Calculated properties

Formula, Space group, Case, Method, Result, observed
MoO3-II, -, +1.5% shear strain between [100] and [010], rev-vdW-DF2, median optical transition energy 5.179 eV; strain energy per atom 0.585 meV atom⁻¹; stress in shear 0.978 GPa, -
C4H4GaI3N2, P-1, at 6 GPa, r2SCAN+D3(BJ), V/N 15.0 Å³/atom, "C4H4GaI3N2 (P-1) at ambient pressure: volume 19.56 Å³/atom (123 K, diffraction)"
orthorhombic KCO2H, Cmcm, +1% biaxial strain in the (100) plane, HSE06 hybrid DFT, "calculated direct gap E_g,dir 6.172 eV; median optical transition energy 14.66 eV; strain energy per atom 0.087 meV atom⁻¹; ⟨σ_∥⟩ (tension positive) 0.325 GPa", -
trigonal ZnBi2S4, P-3m1, -, HSE06+D3, electron effective mass 0.81 m_e, -
orthorhombic LaZr2Al, Cmcm, -, DFT (PBEsol), density of states within about 0.2 eV of the Fermi energy 1.231 states/eV per atom, -
orthorhombic VMoSi, Pnma, -, PET-OMat-S (machine-learned potential), V/N 14.4 Å³/atom, -
Y6Ga2O, Fm-3m, -, LAK, V/N 24.8 Å³/atom, -
rock salt YS, Fm-3m, -, DFT (PBEsol), density of states within about 0.2 eV of the Fermi energy 0.435 states/eV per atom; mean Fermi velocity ⟨v_F⟩ 9.042 10⁵ m/s, -